r2SCAN meta-GGA predicts that the (110) facet of Bi4CaO9 (space group P2/c, #13) has a surface energy of 0.6 J/m².
r2SCAN meta-GGA gives Ru7TiO16 (space group Immm, #71) a bulk modulus of 262 GPa.
r2SCAN meta-GGA predicts that Al2SrTe2S2 (space group R-3m, #166) has a density of 3.58 g/cm³ and a cohesive energy of 4.04 eV/atom.
r2SCAN+rVV10, against HSE06's band edges gives interstitial H (H_i) in Zr8O8TeSe3S4 (space group P4mm, #99) a defect's donor level, below the conduction-band bottom of 0.13 eV, a defect's acceptor level, above the valence-band top of 1.18 eV, a defect's deepest level, from the nearer band edge of 0.13 eV and a formation energy of interstitial H⁺ at the valence-band top of 0.38 eV.
r2SCAN+rVV10 gives Sn10Sr7As12 (space group P-1, #2) a bulk modulus of 47 GPa.
the study of doping limits (r2SCAN, against HSE06's band edges) predicts that CdCu2SiTe2S2 (space group C2, #5) has a n-type doping limit below the conduction-band bottom of 1.00 eV and a p-type doping limit above the valence-band top of -0.12 eV.
r2SCAN meta-GGA predicts that Zr4Ba6O13 (space group P4/mmm, #123) has a bulk modulus of 105 GPa.
r2SCAN meta-GGA predicts that AuAgPd (space group Imm2, #44) has an energy of formation of -0.1 eV per atom.
r2SCAN meta-GGA predicts that CuPdRu (space group R-3m, #166) has an energy of formation of 0.0 eV per atom.
r2SCAN+U predicts that VCr5Ba6O24 (space group P2_1/m, #11) has a volume of 16 Å³ per atom.
In the lab, W2La2O9 (P-1) shows a volume of 13.37 Å³/atom (293 K, diffraction). r2SCAN meta-GGA predicts that W2La2O9 (space group P2_1/c, #14) has a volume of 13 Å³ per atom.
r2SCAN meta-GGA gives Zr2Si3Se (space group Cmcm, #63) a mean surface energy of the equilibrium shape of 0.50 J/m², a share of the equilibrium shape on its main form of face of 77 %, a flatness of the equilibrium shape of 6.37, an elongation of the equilibrium shape of 1.07, a sphericity of the equilibrium shape of 0.54 and a formation energy of a 5 nm particle of -0.806 eV per atom.
r2SCANh predicts that Nd3Cu3Sb4 (space group I-43d) (remark: 4f moments left out) has a net moment of 0.0 μB per atom.
r2SCAN meta-GGA predicts that the (001) facet of Sn3Mg2CaBa3 (space group P4/nmm, #129) has a surface energy of 0.3 J/m².
r2SCAN+U gives Co8(TeO4)(SO4)7 (space group Cmm2) a volume of 11 Å³ per atom.
HSE06 hybrid DFT gives LuGdCaO4 (space group Imma, #74) a theoretical least direct gap of 5.39 eV and a theoretical band gap with spin-orbit coupling of 5.20 eV.
r2SCAN+rVV10 gives Ta3Cu2HS6 (space group P6_3/mcm, #193) a net moment of 0.0 μB per atom.
r2SCAN meta-GGA gives Pd2Y (space group I4/mmm, #139) an energy of formation of -0.9 eV per atom.
r2SCAN meta-GGA predicts that the (11-1) facet of CdTlB5O10 (space group P2_1/c, #14) has an ionization potential of 6.1 eV.
r2SCAN meta-GGA predicts that the (0001) facet of Hf6YN9 (space group R-3, #148) has an ionization potential of 3.2 eV.
r2SCAN meta-GGA predicts that V7ZnO17 (space group P-1, #2) has a shear modulus of 27 GPa and a Young's modulus of 67 GPa.
r2SCAN meta-GGA gives the (100) facet of ZrMgLu2N4 (space group I4/mmm, #139) an ionization potential of 3.5 eV.
the study of adsorption in HSE06+D4 (starting from r2SCAN's structures) predicts that the (01-12) facet of delafossite copper(I) chromite has an adsorption energy of O by HSE06+D4 of 2.22 eV, an adsorption energy of CO by HSE06+D4 of -0.68 eV and an adsorption energy of O less that of CO by HSE06+D4 of 2.90 eV.
r2SCAN+rVV10 gives MgCdSn2P4 (space group I-4) a net moment of 0.0 μB per atom.